Ti2Pt2SiGe in P-4m2 by PBEsol -> mean atomic volume 16.9 Å³ per atom
WSSe in P-3m1, sheet, 4 layers by PBE+D3(BJ) -> calculated band gap 0.84 eV [observed: WSSe (P3m1): optical gap = 1.84 eV (film, 1 layer, photoluminescence band centre)]
CoCO3 (cobalt(II) carbonate) in R-3c by TASK (remark: not the ground state) -> highest spin moment of any atom 2.707 Bohr magnetons
InAlAsSb in P2221, (110) surface, 8.8 Å film by PBE -> E_surf 0.42 J m⁻²
ordered Ga0.5Al0.5N in P3m1, neutral missing aluminum atom (V_Al), supercell size: 36 atoms by LDA -> average outward displacement of the defect's nearest neighbors 0.222 angstrom, maximum displacement of a host atom from its unrelaxed position 0.225 angstrom
wurtzite silicon carbide(10-10) slab, d_slab = 13.3 Å, hydrogen termination by PBE (remark: doubtful: it includes the strain energy of another functional's geometry) -> γ (relative to bulk and molecular H2) -0.071 J m⁻²
Bi2SbAsSeTe5 in Pm, two-dimensional structure, 2 ML by PBE+D3(BJ) -> energy of cleavage 0.46 J m⁻²
HfTi3N4 in P4/mmm, neutral N vacancy (next to 1 Hf and 5 Ti), 32-atom cell by PBEsol -> average outward displacement of the defect's nearest neighbors 0.069 angstrom, maximum displacement of a host atom from its unrelaxed position 0.079 angstrom
HfZrGe2O8 in I-4 by r2SCAN (remark: doubtful) -> hole effective mass mh* harmonically averaged over directions 1.481 mₑ
Al5GaAs6(10-10) slab in P31m, thickness t = 12.1 Å by MACE-MPA-0 (machine-learned potential) -> E_surf 0.60 J m⁻²
ordered GaSe0.5S0.5 in P3m1, substitutional arsenic impurity at the sulfur site (As_S) (site 4 of 4), 1 of 12 replaced by PBE+D3(BJ) (remark: doubtful) -> total magnetic moment per cell 0.124 Bohr magnetons, highest spin moment of any atom 0.022 Bohr magnetons
Mg2Sb2Se3S3, sheet by PBE -> average nearest-neighbor distance 2.474 angstrom, thickness d from the bottommost to the topmost atom 3.739 angstrom, a-axis lattice constant 6.590 angstrom, cell parameter along the b axis 11.42 angstrom, average distance from Se to its 3 nearest neighbors 2.716 angstrom, average distance from S to its 3 nearest neighbors 2.578 angstrom
Zn2AsBr(11-20) slab in R3m, thickness t = 6.1 Å by LDA -> E_surf 0.37 J m⁻²
CoPt2Cu(110) slab in Pmmm, thickness t = 4.3 Å by PBEsol -> average nearest-neighbor distance 2.533 angstrom, distance between the top and bottom atomic planes of the slab 2.196 angstrom, shortest interatomic distance 2.486 angstrom
FeAl2F9 in P-3m1 by PBE+U -> magnetization M 0.42 μB/atom
rutile (titania), (100) face, thickness t = 9.2 Å by r2SCAN -> ionization energy 8.09 eV [observed: TiO2 (P42/mnm): ionisation energy = 8.2 eV ((110) face)]
MnFeSe2 in P-3m1 by PET-OMat-S (machine-learned potential) -> c44 41.32 GPa, Hill-averaged Poisson ratio 0.316, polycrystalline P-wave velocity 4.902 km/s, polycrystalline transverse sound velocity 2.544 km/s, Debye temperature (elastic) 335.1 K
RuCuAl2(110) slab in P4/mmm, thickness t = 8.6 Å by PBE -> E_vac − EF 4.73 eV
Nb4TaC4N in Amm2 by PBE -> average distance from C to its 6 nearest neighbors 2.264 angstrom
Ga4AlP5 in I-4, (100) surface, 17.4 Å film by r2SCAN -> calculated minimum direct band gap 1.587 eV
GeSi3C3Sn in R3m, neutral interstitial hydrogen atom (H_i), supercell size: 32 atoms by PBEsol -> maximum displacement of a host atom from its unrelaxed position 0.295 angstrom
GaAl2NAs2(100) slab in Imm2, thickness t = 7.6 Å by PBE -> E_surf 0.55 J m⁻²
tetragonal lead monoxide, two-dimensional structure, 3 ML by LDA (remark: doubtful) -> hole effective mass mh* harmonically averaged over directions 4.554 mₑ
tsumoite (bismuth monotelluride), substitutional lead impurity at the bismuth site (Pb_Bi) (site 1 of 3), 1 of 18 replaced by PBE+D3(BJ) -> a-axis lattice constant 4.397 angstrom, c-axis length 24.10 angstrom, mean dopant-site bond length (CN = 6) 3.200 angstrom, relative variation of the volume per atom 0.226 %